DFT results

GGA-PBE predicts that K2PbSnI6 (space group P4/mmm) has a volume of 50.6 Å³/atom.
r²SCAN predicts that Au2ZnGeS4 (space group I-42m) has a volume of 21.2 Å³/atom.
SevenNet-l3i5 (machine-learned potential) predicts that CdAl4 (space group R-3m, no. 166) (+2% uniaxial strain along [11-20]) has a volume of 18.4 Å³/atom.
PET-MAD-S 1.6 (machine-learned potential) predicts that ordered BaZr0.5Ti0.5O3 (space group P4/mmm, no. 123) has a volume of 13.8 Å³/atom.
MACE-MPA-0 (machine-learned potential) gives ordered W0.75Mo0.25Si2 (space group P2/m, no. 10) (-3.6% biaxial strain in the (010) plane) a volume of 12.8 Å³/atom.
PET-MAD-S 1.6+D3(BJ) (machine-learned potential) predicts that ordered In0.5Al0.5BP2 (space group Amm2, no. 38) (+2% uniaxial strain along [001]) has a volume of 16.7 Å³/atom.
GGA-PBEsol gives Re3Mn3In2C2 (space group Pmmm, no. 47) (remark: not the ground state) a volume of 13.1 Å³/atom.
PET-OMat-S (machine-learned potential) gives Ni2In3 (space group P-3m1) (at 6 GPa) a volume of 17.2 Å³/atom. In experiments on Ni2In3 (P-3m1) at ambient pressure, the volume is 17.65 Å³/atom (diffraction).
GGA-PBE gives HoFe2Al2Ge (space group P6/mmm, no. 191) a volume of 15.8 Å³/atom.
GGA-PBE gives CsCu4S3 (space group P4/mmm, no. 123) a volume of 19.2 Å³/atom.
LDA predicts that ordered Si0.5Ge0.5 (space group P3m1, no. 156) (+3% biaxial strain in the (11-20) plane) has a volume of 22.1 Å³/atom.
GFN1-xTB (tight binding) gives ordered Sn0.5Si1.5GeC (space group Pm, no. 6) a volume of 16.3 Å³/atom.